Computed values

ordered NaMgP0.5As0.5 (P4mm) by r2SCAN → mean atomic volume 21.9 Å³/atom
SnO2 (P-3m1) by LDA → mean atomic volume 12.9 Å³/atom [observed: SnO2 (P42/mnm): volume 11.91 Å³/atom (diffraction)]
ordered Sn0.3Ge0.7 (R3m) by r²SCAN+rVV10 → mean atomic volume 26.2 Å³/atom
HgSc2Se2Te2 (C2), -1.5% equibiaxial strain in (001) by PBEsol → mean atomic volume 31.2 Å³/atom
Ga5B3Sb8 (R3m) by PBEsol → mean atomic volume 24.3 Å³/atom
Hg3SSe2 (P3m1) by PET-MAD-S 1.6 (machine-learned potential) → mean atomic volume 28.6 Å³/atom
Cu2ZnSnS4 (I-4) by HSE06 → mean atomic volume 20.2 Å³/atom [observed: volume 20.02 Å³/atom (293 K, diffraction)]
In2Al2N3As (Pm) by PBEsol → mean atomic volume 15.3 Å³/atom
ordered LuAgSe1.5S0.5 (Cm), under 2 GPa pressure by GAM → mean atomic volume 25.7 Å³/atom
MgFePt2 (P4/mmm), +0.5% equibiaxial strain in (001) by PBEsol → mean atomic volume 14.5 Å³/atom
HfNiCuIn (F-43m) by MS1 → mean atomic volume 15.3 Å³/atom
YAgSeS (P3m1), -0.5% biaxial strain in the (0001) plane by MS-B86bl → mean atomic volume 24.9 Å³/atom
TiIr7 (Fm-3m) by HISS+SOC → mean atomic volume 13.9 Å³/atom
Ti5Sn (Cmmm) by r²SCAN+SOC → mean atomic volume 17.8 Å³/atom
SnPtS3Te (Pm) by rVV10 → mean atomic volume 23.7 Å³/atom
Li2RaSiSe4 (I-42m) by HSE06 → mean atomic volume 26.1 Å³/atom
YLuV2Se8 (I-4) by PET-MAD-S 1.6 (machine-learned potential) → mean atomic volume 24.6 Å³/atom
YNbSe4 (C2/c) by MACE-MPA-0 (machine-learned potential) → mean atomic volume 25.2 Å³/atom
TiP-type MoC by PET-OMat-S (machine-learned potential) → mean atomic volume 10.4 Å³/atom
Zn3SSe2 (P3m1) by PBEsol → mean atomic volume 21.2 Å³/atom
CaIrCuZn (R3m) by PBEsol+U → mean atomic volume 19.1 Å³/atom
TiNbSi4 (F222) by r2SCAN → mean atomic volume 14.3 Å³/atom
LiLa2RuO6 (C2/m) by r2SCAN (remark: not the ground state) → mean atomic volume 12.1 Å³/atom [observed: LiLa2RuO6 (P21/c): volume 12.20 Å³/atom (diffraction)]
ordered Mo0.5W0.5Se2 (P-6m2) by r²SCAN+rVV10+SOC → mean atomic volume 20.6 Å³/atom
LiTe2S (Cm) by HSE06 → mean atomic volume 26.2 Å³/atom
ZrPdAg2 (I4/mmm) by r2SCAN → mean atomic volume 17.5 Å³/atom
Y2ZrN3 (P-3m1), at 12 GPa by r2SCAN → mean atomic volume 12.9 Å³/atom
BaCdCO3F2 (P63/m) by r2SCAN → mean atomic volume 13.4 Å³/atom
PbO (P213) by PBEsol → mean atomic volume 19.0 Å³/atom [observed: PbO (P4/nmm): volume 19.65 Å³/atom (30 K, diffraction)]
chalcopyrite ZnSnAs2, -1% equibiaxial strain in (001) by PBEsol → mean atomic volume 24.8 Å³/atom [observed: unstrained ZnSnAs2 (I-42d): volume 25.04 Å³/atom (diffraction)]
SnO (Pmn21), +2% biaxial strain in the (001) plane by LDA (remark: doubtful: it relaxed to a cell whose proportions differ from the given one's by over 8%) → mean atomic volume 17.3 Å³/atom [observed: unstrained SnO (P4/nmm): volume 17.48 Å³/atom (diffraction)]
K2CaIBr3 (Cm), +3% strain applied along the [010] axis by r2SCAN → mean atomic volume 35.6 Å³/atom